First-principles data

RbNiF4 (P4/mbm, No. 127) by r2SCAN+U -> maximum atomic magnetic moment μ_max 0.89 μB, saturation magnetic polarisation J_s 0.00 T, energy change from FM to the most stable non-FM ordering -17 meV per magnetic atom
LiCr2As3 (P63/mcm, No. 193) by PBE -> maximum atomic magnetic moment μ_max 2.17 μB, saturation magnetic polarisation J_s 0.49 T, modulus of the electron spin polarization P(E_F) 59 %, energy change from FM to the most stable non-FM ordering 40 meV per magnetic atom
Ba3Al4 (Immm, No. 71) by r²SCAN -> maximum atomic magnetic moment μ_max 0.05 μB, saturation magnetic polarisation J_s 0.03 T, modulus of the electron spin polarization P(E_F) 3 %, energy change from FM to the most stable non-FM ordering 3 meV per magnetic atom
Cs2CoO2 (I4/mmm) by r2SCAN+rVV10 -> maximum atomic magnetic moment μ_max 2.20 μB, saturation magnetic polarisation J_s 0.00 T, energy change from FM to the most stable non-FM ordering -1 meV per magnetic atom
NaLi2MoF6 (R3, No. 146) by r²SCAN (remark: the magnetic order is undecided) -> maximum atomic magnetic moment μ_max 1.70 μB, saturation magnetic polarisation J_s 0.30 T, energy change from FM to the most stable non-FM ordering 0.0 meV per magnetic atom
Cd2CoFeO6 (P-1) by r2SCAN+U -> maximum atomic magnetic moment μ_max 3.35 μB, saturation magnetic polarisation J_s 0.76 T, modulus of the electron spin polarization P(E_F) 100 %, energy change from FM to the most stable non-FM ordering 16 meV per magnetic atom
natrochalcite NaCu2H3S2O10 by r²SCAN -> maximum atomic magnetic moment μ_max 0.71 μB, saturation magnetic polarisation J_s 0.00 T, energy change from FM to the most stable non-FM ordering -1 meV per magnetic atom
AcBi2NiReO9 (P21) by r2SCAN+U (remark: the magnetic order is undecided) -> maximum atomic magnetic moment μ_max 1.67 μB, saturation magnetic polarisation J_s 0.12 T, energy change from FM to the most stable non-FM ordering 0.0 meV per magnetic atom
K2LiCrF6 (Fm-3m, No. 225) by r2SCAN+U -> maximum atomic magnetic moment μ_max 2.40 μB, saturation magnetic polarisation J_s 0.00 T, energy change from FM to the most stable non-FM ordering 0.0 meV per magnetic atom
Ba2Nb3O9 (P4/mmm, No. 123) by r²SCAN (remark: the magnetic order is undecided) -> maximum atomic magnetic moment μ_max 0.08 μB, saturation magnetic polarisation J_s 0.03 T, modulus of the electron spin polarization P(E_F) 13 %, energy change from FM to the most stable non-FM ordering 3 meV per magnetic atom
mullite-type Bi2Fe2Al2O9 by r²SCAN -> maximum atomic magnetic moment μ_max 3.87 μB, saturation magnetic polarisation J_s 0.00 T, energy change from FM to the most stable non-FM ordering -35 meV per magnetic atom
Sc6NiSbTe (P-6) by PBE -> maximum atomic magnetic moment μ_max 0.12 μB, saturation magnetic polarisation J_s 0.08 T, modulus of the electron spin polarization P(E_F) 3 %, energy change from FM to the most stable non-FM ordering 2 meV per magnetic atom
CuCo3O6 (R3, No. 146) by PBE -> maximum atomic magnetic moment μ_max 0.63 μB, saturation magnetic polarisation J_s 0.26 T, modulus of the electron spin polarization P(E_F) 86 %, energy change from FM to the most stable non-FM ordering 18 meV per magnetic atom
Ca2EuB6 (P6/mmm, No. 191) by r²SCAN -> maximum atomic magnetic moment μ_max 6.58 μB, saturation magnetic polarisation J_s 0.73 T, modulus of the electron spin polarization P(E_F) 43 %, energy change from FM to the most stable non-FM ordering 26 meV per magnetic atom
MgMnCu4H (F-43m) by r²SCAN -> maximum atomic magnetic moment μ_max 4.31 μB, saturation magnetic polarisation J_s 0.57 T, modulus of the electron spin polarization P(E_F) 1 %, energy change from FM to the most stable non-FM ordering 70 meV per magnetic atom
BaCoAs (P63/mmc, No. 194) by PBE -> maximum atomic magnetic moment μ_max 1.17 μB, saturation magnetic polarisation J_s 0.21 T, modulus of the electron spin polarization P(E_F) 64 %, energy change from FM to the most stable non-FM ordering 11 meV per magnetic atom
RbMn4AsSe3 (Amm2) by r2SCAN+rVV10 -> maximum atomic magnetic moment μ_max 4.00 μB, saturation magnetic polarisation J_s 0.00 T, energy change from FM to the most stable non-FM ordering -446 meV per magnetic atom
CaGd2N2 (P4/nmm, No. 129) by r²SCAN -> maximum atomic magnetic moment μ_max 6.96 μB, saturation magnetic polarisation J_s 1.74 T, modulus of the electron spin polarization P(E_F) 39 %, energy change from FM to the most stable non-FM ordering 12 meV per magnetic atom
UCo2Ge2 (C2/m) by r²SCAN -> maximum atomic magnetic moment μ_max 2.04 μB, saturation magnetic polarisation J_s 0.00 T, modulus of the electron spin polarization P(E_F) 0.0 %
Fe3O4 (Imma) by HSE06 -> maximum atomic magnetic moment μ_max 3.99 μB, saturation magnetic polarisation J_s 0.63 T, energy change from FM to the most stable non-FM ordering -187 meV per magnetic atom; vs experiment: Fe3O4 (Fd-3m): ordered moment 3.82 μB (for Fe, A site, polarized neutron diffraction); Fe3O4 (magnetite, Fd-3m): saturation magnetisation 0.6 T (saturation)
alpha-cobalt(II) metavanadate (C2/m, No. 12) by r2SCAN+U (remark: the magnetic order is undecided) -> maximum atomic magnetic moment μ_max 2.57 μB, saturation magnetic polarisation J_s 0.00 T, energy change from FM to the most stable non-FM ordering 0.0 meV per magnetic atom; vs experiment: ordered moment 4.77 μB (for Co, 4 K, neutron powder diffraction), saturation moment per atom 0.5 μB (powder, in a saturating field, 2 K, SQUID-VSM)
Ag2Fe2SeS3 (P21, No. 4) by r²SCAN -> maximum atomic magnetic moment μ_max 3.39 μB, saturation magnetic polarisation J_s 0.00 T, energy change from FM to the most stable non-FM ordering -490 meV per magnetic atom
manganous oxide (MnO) (I-4m2, No. 119) by HSE06 -> maximum atomic magnetic moment μ_max 4.00 μB, saturation magnetic polarisation J_s 0.00 T, energy change from FM to the most stable non-FM ordering -207 meV per magnetic atom; vs experiment: MnO (Fm-3m): ordered moment 4.61 μB (for Mn, at 2 K, by neutron diffraction, on a powder)
GdRh3B2 (P6/mmm, No. 191) by PBE -> maximum atomic magnetic moment μ_max 6.98 μB, saturation magnetic polarisation J_s 1.02 T, modulus of the electron spin polarization P(E_F) 6 %, energy change from FM to the most stable non-FM ordering 4 meV per magnetic atom; vs experiment: saturation moment per atom 1.283 μB